Simulation summary

| Compound | Symmetry | System | measured | Theory | Remark | Result |
|---|---|---|---|---|---|---|
| Ba₄NTe₂F | No. 99 | - | - | r2SCAN+rVV10 | - | magnetization M 0.00 μ_B/atom |
| InP: the InP(110) surface with 2 O and 2 H added, and 3 In removed, structure efe64e | - | - | - | Our DFT code (PBEsol) | - | relative energy (starting structure = 0) -2.07 eV |
| Co2GaSn2 | P-3m1 | no spin | - | r2SCAN meta-GGA | - | D_calc 8.87 g/cc; crystal binding energy relative to isolated atoms 3.73 eV/atom; density of states at the Fermi level 0.36 per eV per atom |
| tetragonal CsPb2Cl5 | I4/mcm | - | optical gap 4.27 eV (from a direct Tauc plot, at an unstated temperature, by optical absorption, on a thin single-crystal plate) | HSE06 hybrid DFT | - | computed energy band gap 4.79 eV |
| BiCuTe2 | P63mc | (10-11) surface | - | r2SCAN+rVV10 | may be polar | surface formation energy 0.48 J/m2 |
| InAlS3 | Cc | - | - | r2SCAN meta-GGA | - | mean atomic volume 24.6 Å³ per atom |
| three-coordinated nitrogen with a neighboring niobium atom in a 2.75 nm HfO₂ dielectric with a 1 nm SiO₂ underlayer | - | - | - | VASP (HSE06 single points, Freysoldt) | - | log10 of the threshold voltage shift in mV -0.535; common logarithm of the gate leakage in amperes per square centimeter -1.80; decimal logarithm of the random telegraph signal noise in µV 2.09 |
| La₂ON (101̄1) surface | No. 166 | - | - | r2SCAN meta-GGA | - | surface formation energy 1.11 J/m2 |
| Ru: the Ru(0001) surface with 1 O and 2 H added, structure d02ab1 | - | - | - | Our DFT code (PBEsol) | - | relative energy (starting structure = 0) 0.42 eV |
| Si: silicon with 1 B, 1 N and 2 H added, and 1 Si removed, structure aa47fa | - | - | - | Our DFT code (PBEsol) | - | relative energy (starting structure = 0) -3.25 eV |
| Mn₃Fe₆Ga₃Ge₂ | No. 187 | - | - | r2SCAN meta-GGA | - | largest atomic magnetic moment 3.39 μB; magnetization 1.45 T; abs((N_↑ − N_↓)/(N_↑ + N_↓)) at EF 10 %; energy change from FM to the most stable non-FM ordering 8 meV per magnetic atom |
| ZrP2S7 | Fddd | - | - | HSE06 hybrid DFT | - | computed energy band gap 2.50 eV |